TiRh2Pd2 (Cmmm) by r2SCAN meta-GGA -> shear elastic modulus 103 GPa, modulus of elasticity 267 GPa
KTa2O4Cl2F (I4/mmm) by r2SCAN+rVV10 -> shear elastic modulus 38.1 GPa, modulus of elasticity 93.3 GPa
CsHg2TlAs2 (P-3m1) by r2SCAN+rVV10 -> shear elastic modulus 18 GPa, modulus of elasticity 45 GPa
CrMnP8 (P1) by r2SCAN+rVV10 -> shear elastic modulus 110 GPa, modulus of elasticity 255 GPa
NdTaO4 (Cmcm) by DFT (PBE) -> shear elastic modulus 62.9 GPa, modulus of elasticity 164 GPa
L21 Co2FeGa by r2SCAN meta-GGA -> shear elastic modulus 105 GPa, modulus of elasticity 269 GPa
perovskite-type Sc3InB by DFT (PBE) -> shear elastic modulus 55 GPa, modulus of elasticity 134 GPa
KBa4BiP2 (C2/c), no spin by r2SCAN+rVV10 -> shear elastic modulus 10 GPa, modulus of elasticity 27 GPa
NaNO3 (P63/m) by r2SCAN meta-GGA -> shear elastic modulus 11 GPa, modulus of elasticity 28 GPa; vs experiment: NaNO3 (nitratine, R-3c): shear modulus = 12 GPa (single crystal, 298 K, isotropic average)
cubic Li3Bi (Fm-3m) by r2SCAN+rVV10 -> shear elastic modulus 25 GPa, modulus of elasticity 58 GPa
LaFe4Si12 (Im-3) by r2SCAN meta-GGA -> shear elastic modulus 67 GPa, modulus of elasticity 168 GPa
ScAl3C3 (P63/mmc) by DFT (PBE) -> shear elastic modulus 137.7 GPa, modulus of elasticity 324 GPa
Ta2Ni2In (P4/mbm) by r2SCAN meta-GGA -> shear elastic modulus 68 GPa, modulus of elasticity 183 GPa
Mo2C (Pbcn) by r2SCAN meta-GGA -> shear elastic modulus 156.9 GPa, modulus of elasticity 402 GPa; vs experiment: shear modulus = 139 GPa (ultrasonic pulse-echo), Young's modulus = 351 GPa (ultrasonic pulse-echo)
rock salt LiBr (Fm-3m) by DFT (PBE) -> shear elastic modulus 16 GPa, modulus of elasticity 40 GPa; vs experiment: shear modulus = 15.02 GPa (NaCl structure, polycrystal, 298 K, Voigt-Reuss-Hill average of single-crystal constants, from single-crystal elastic constants), Young's modulus = 37.67 GPa (NaCl structure, polycrystal, 298 K, Voigt-Reuss-Hill average of single-crystal constants, from single-crystal elastic constants)
ScCuSi (P63/mmc) by r2SCAN meta-GGA -> shear elastic modulus 71 GPa, modulus of elasticity 175 GPa
PtBiSb (P213) by r2SCAN meta-GGA -> shear elastic modulus 49 GPa, modulus of elasticity 126 GPa
LaF3 (P63/m) by r2SCAN meta-GGA -> shear elastic modulus 22 GPa, modulus of elasticity 59 GPa; vs experiment: LaF3 (P-3c1): shear modulus = 46 GPa, Young's modulus = 120 GPa
MgAu2Sn3Bi3 (R3m) by r2SCAN meta-GGA -> shear elastic modulus 11 GPa, modulus of elasticity 30 GPa
ZrOsInGa4 (P4/mmm) by r2SCAN meta-GGA -> shear elastic modulus 47 GPa, modulus of elasticity 124 GPa
TlCu2Br3 (Cc) by r2SCAN+rVV10 -> shear elastic modulus 3 GPa, modulus of elasticity 10 GPa
YCd2 (P4/mmm) by r2SCAN meta-GGA -> shear elastic modulus 19 GPa, modulus of elasticity 51 GPa
WOsB (C2/m) by r2SCAN meta-GGA -> shear elastic modulus 187.4 GPa, modulus of elasticity 479 GPa
CuAgZn2 (Fm-3m) by r2SCAN meta-GGA -> shear elastic modulus 25 GPa, modulus of elasticity 69 GPa
LaCuAl3 (I4mm) by r2SCAN meta-GGA -> shear elastic modulus 58 GPa, modulus of elasticity 141 GPa
Be7B2Se10 (C2) by r2SCAN meta-GGA -> shear elastic modulus 58 GPa, modulus of elasticity 139 GPa
Li2PdSi (F-43m) by r2SCAN meta-GGA -> shear elastic modulus 46 GPa, modulus of elasticity 117 GPa
majindeite (Mg2Mo3O8) by r2SCAN+U -> shear elastic modulus 84.5 GPa, modulus of elasticity 219 GPa
MgZr3Cu4 (Im-3m) by DFT (PBE) -> shear elastic modulus 41 GPa, modulus of elasticity 109 GPa
KPd2SiTe4 (I-42m) by r2SCAN meta-GGA -> shear elastic modulus 13 GPa, modulus of elasticity 34 GPa
Sc2SnF8 (P4/nmm) by r2SCAN+rVV10 -> shear elastic modulus 15.2 GPa, modulus of elasticity 38.4 GPa
VMo2Si6 (I4/mmm), NSP calculation by r2SCAN meta-GGA -> shear elastic modulus 181 GPa, modulus of elasticity 420 GPa